First-principles data

Within HSE06@PBE, SnSiO<sub>4</sub> in #65 is found to have a calculated bandgap of 4.06 eV.
Within HSE06@PBE, Ga<sub>3</sub>SeS<sub>2</sub> in #12 is found to have a calculated bandgap of 2.03 eV.
wurtzite GeC in P63mc was studied in HSE06@PBE, where its calculated bandgap equals 3.21 eV.
Li<sub>2</sub>VO<sub>3</sub> in #9 was studied in r²SCANh, where its calculated bandgap equals 1.25 eV.
Within GGA-PBEsol, a ScV<sub>4</sub>N<sub>5</sub>(101) slab in #123 (5.6-Å-thick slab) is found to have a calculated bandgap of 0.00 eV.
Li<sub>3</sub>LaCSe in #156 was studied in HSE06@PBE, where its calculated bandgap equals 2.63 eV.
In the lab, bulk CuCl (F-43m) shows a band gap of 3.4 eV. The (110) surface of zinc-blende CuCl in F-43m (13.4 Å film) was studied in HSEsol (remark: doubtful: the cells may differ in a second way, such as a distortion that only some of them made, so their differences needn't come from the stated change), where its calculated bandgap equals 2.50 eV.
The (100) surface of Mo3Ag2 in C2/m (6.8 Å film) was studied in rev-vdW-DF2, where its calculated bandgap equals 0.00 eV.
Experimentally, bulk ZrSiS (tetragonal layered, P4/nmm) has a band gap of 0 eV (metallic, no gap). a ZrSiS(100) slab in #129 (5.3-Å-thick slab) was studied in HSE06 hybrid DFT, where its calculated bandgap equals 0.00 eV.
Within PBE+rVV10L, a sheet of BiSbS3 in C2/m (1 layer) is found to have a calculated bandgap of 1.27 eV.
Al<sub>3</sub>GaP<sub>4</sub> in #215 was studied in GGA-PBEsol, where its calculated bandgap equals 1.51 eV.
a tetragonal scheelite BiVO<sub>4</sub>(001) slab (11.6-Å-thick slab) was studied in BLYP, where its calculated bandgap equals 2.14 eV.
a Rb<sub>2</sub>K<sub>3</sub>Cl<sub>5</sub>(010) slab in #12 (8.0-Å-thick slab) was studied in GGA-PBEsol, where its calculated bandgap equals 4.23 eV.
Within PW91, an In<sub>3</sub>P<sub>2</sub>Sb(100) slab in #119 (6.5-Å-thick slab) (remark: doubtful: the gap is so narrow that the bands may be crossed or inverted) is found to have a calculated bandgap of 0.10 eV.
Within GGA-PBE, HfTaSi<sub>4</sub> in #22 is found to have a calculated bandgap of 0.00 eV.
A (110)-cut slab of ZnGeAs<sub>2</sub> (~8 Å thick, outermost As replaced by P) was studied in HSE06 hybrid DFT, where its calculated bandgap equals 1.03 eV.
When bulk Si (cubic, Fd-3m) is measured, the band gap is 1.12 eV (298 K). The (111) surface of diamond cubic Si in Fd-3m (15.7 Å film, hydrogen-capped) was studied in HSEsol, where its calculated bandgap equals 1.43 eV.
Within HSE06@PBE, the (11-20) surface of rhombohedral CsGeCl3 in R3m (7.7 Å film) is found to have a calculated bandgap of 4.12 eV.
CaSiO3 in R-3c was studied in r2SCAN meta-GGA, where its calculated bandgap equals 4.33 eV.
In the lab, In0.5Ga0.5N (alloy, wurtzite, P63mc) shows a band gap of 1.75 eV (film, 295 K, optical absorption). Within HSE06@PBE, an InGaN<sub>2</sub>(11-20) slab in #156 (6.7-Å-thick slab) is found to have a calculated bandgap of 1.79 eV.
Measurements on bulk AlP (phase not stated) find a band gap of 2.45 eV (approximate). Within DFT-LDA, a wurtzite AlP(11-20) slab in #186 (3.9-Å-thick slab) is found to have a calculated bandgap of 2.14 eV.
Within GLLB-SC, a Zn<sub>2</sub>SSe(010) slab in #26 (6.7-Å-thick slab) is found to have a calculated bandgap of 3.32 eV.
Experiment gives C (diamond, Fd-3m) a band gap of 5.47 eV (undoped). hexagonal diamond (C) was studied in non-SCC DFTB+LJ (tight binding), where its calculated bandgap equals 7.38 eV.
Within RPBE, SnSiC2 in P63mc is found to have a calculated bandgap of 1.59 eV.
Experiment gives bulk NbAs2 (C2/m) a band gap of 0 eV (a metal, no gap). Within MS2, a NbAs<sub>2</sub>(100) slab in #12 (8.1-Å-thick slab) is found to have a calculated bandgap of 0.00 eV.
Experimentally, bulk TiSi (Pnma) has a band gap of 0 eV (metallic, no gap). a B27 TiSi(001) slab (14.9-Å-thick slab) was studied in DFT-LDA, where its calculated bandgap equals 0.00 eV.
Within HSE06 hybrid DFT, a RbBiO<sub>2</sub>(001) slab in #15 (12.6-Å-thick slab) is found to have a calculated bandgap of 3.10 eV.
As measured, bulk CdTe (F-43m) has a band gap of 1.45 eV (bulk). The (10-10) surface of cinnabar-type CdTe in P3221 (5.3 Å film) was studied in GGA-PBE, where its calculated bandgap equals 1.00 eV.
In the lab, Bi2Se2Te (alloy, R-3m) shows a band gap of 0.25 eV (ARPES at 10-80 K). Within HSE06@PBE, skippenite (Bi2Se2Te) in R-3m is found to have a calculated bandgap of 0.94 eV.
In<sub>4</sub>GaAlN<sub>6</sub> in #8 was studied in PBE0@PBE, where its calculated bandgap equals 2.25 eV.
a CdHgSSe(11-20) slab in #160 (8.5-Å-thick slab) was studied in GGA-PBEsol, where its calculated bandgap equals 1.05 eV.
Within optB86b-vdW, a B20 CoSi(001) slab (11.0-Å-thick slab) is found to have a calculated bandgap of 0.00 eV.